Calculated properties

At the DFT (PBEsol) level, ilmenite-type NaBiO$_{3}$ shows a volume per atom of 15 Å³/atom. Experimentally, it has a volume of 14.30 Å³/atom (diffraction).
At the DFT (PBE) level, CsCdBr$_{3}$ (P6$_{3}$/mmc) shows a formation enthalpy of -1.4 eV per atom. Experimentally, it has a formation enthalpy of -743 kJ/mol (powder, 298.1 K, solution calorimetry).
According to DFT (PBE), the TiSnSe$_{4}$(110) surface (Imma) (slab thickness = 10.4 Å) (remark: doubtful: it includes the strain energy of another functional's geometry) has a γ$_{surf}$ of 0.2 J m-2.
According to r2SCAN meta-GGA, a neutral molybdenum vacancy ($\mathrm{V_{Mo}}$) in gamma-MoC (36 atoms per supercell) has an electronic density of states near the Fermi level (within about 0.4 eV) of 0.280 states/eV per atom.
According to DFT (PBE), CoNiAsP (Pmm2) (remark: doubtful: the cell and its end members may not have kept one structure) has a mixing energy relative to CoNiAs$_{2}$ and CoNiP$_{2}$ in the Pmma structure of 16.18 meV per atom.
At the PBE+D3(BJ) level, a 2D form of GeS$_{2}$ (P4$_{2}$/nmc) (number of layers: 4) shows a cleavage energy E$_{cl}$ of 0.3 J m-2.
According to BLYP, the TaVC$_{2}$(11$\bar{2}$0) surface (R$\bar{3}$m) (slab thickness = 4.6 Å) has a work function Φ of 3.6 eV.
According to MACE-MPA-0 (machine-learned potential), PbSb2O6-type SrSb$_{2}$O$_{6}$ has a formation enthalpy of -2.1 eV per atom.
At the DFT (PBE) level, the Ni$_{2}$In$_{3}$(0001) surface (P$\bar{3}$m1) (slab thickness = 5.4 Å) shows an average nearest-neighbor distance of 2.699 Å, an extent of the slab's atomic coordinates along the surface normal of 3.794 Å and a smallest interatomic separation of 2.687 Å.
At the HSE06 hybrid DFT level, the (110) surface of zinc-blende AlP (F-43m) (3.8 Å film) shows an ionisation energy of 6.6 eV.
According to PBE+D3, the orthorhombic Cu$_{2}$GeSe$_{3}$(100) surface (slab thickness = 6.0 Å) has an electronic density of states near the Fermi level (within about 0.2 eV) of 0.410 states/eV per atom.
According to DFT (PBEsol), chromium-site nickel ($\mathrm{Ni_{Cr}}$) in TiCrN$_{2}$ (P4/mmm) (substituted fraction x = 1/8) has a substitution energy E$_{sub}$ of 1.8 eV.
At the DFT (PBE) level, HfSTe (P6$_{3}$mc) (remark: doubtful: it includes the strain energy of another functional's geometry) shows a formation enthalpy of -1.0 eV per atom.
At the PBE+D3(BJ) level, gallium-site zinc ($\mathrm{Zn_{Ga}}$) (site 2 of 3) in InGa$_{3}$O$_{6}$ (R3) (16.7% Zn substitution) (remark: doubtful) shows a M$_{tot}$ per cell of 0.001 μB and a maximum local spin moment of 0.000 μB.
At the MACE-MPA-0 (machine-learned potential) level, Ta$_{3}$Co$_{2}$WMo$_{3}$ (R3) shows a formation enthalpy of 0.1 eV per atom.
At the PET-OMat-S (machine-learned potential) level, a neutral Ta vacancy in TaNbP2 (Imm2) (36-atom cell, from the pure elements) shows a defect formation enthalpy ΔH$_{f}$ of 3.6 eV.
At the DFT (PBE) level, the L10 NiAu(110) surface (slab thickness = 8.3 Å) shows a γ$_{surf}$ of 1.3 J m-2.
At the DFT (PBEsol) level, Ag2CuAl (Cm) shows a lowest Γ-point phonon frequency excluding acoustic modes (imaginary reported as negative) of 66.99 cm⁻¹.
At the PBEsol0 level, Nb substituting for W in WO3 (P4/nmm) (25% Nb) shows a maximum local spin moment of 0.153 μB.
According to DFT (PBE), the GaAlAs$_{2}$(010) surface (Cm) (slab thickness = 10.1 Å) has an electron affinity of 4.4 eV.
According to PBE+D3(BJ), a neutral S-on-Mo antisite in TaMoS2Se2 (P3m1) (under -1.5% of biaxial strain in the (0001) plane, 24-atom cell) has an avg. 1NN radial relaxation around the defect (+ outward, − inward) of 0.080 Å and a displacement d$_{max}$ of the most displaced host atom of 0.124 Å.
At the PET-MAD-S 1.6 (machine-learned potential) level, Ru$_{2}$PAs (Pmn2$_{1}$) shows a volume per atom of 14 Å³/atom.
According to DFT (PBEsol), a neutral zinc vacancy ($\mathrm{V_{Zn}}$) in NiCuZn$_{2}$ (Pmmm) (32 atoms per supercell) has an avg. 1NN radial relaxation around the defect (+ outward, − inward) of -0.040 Å and a displacement d$_{max}$ of the most displaced host atom of 0.155 Å.
According to DFT (PBEsol), oxygen-site nitrogen ($\mathrm{N_{O}}$) (3-fold site) in NaLiNb$_{2}$O$_{6}$ (R3) (substituted fraction x = 1/24) has a substitution energy E$_{sub}$ of 5.3 eV.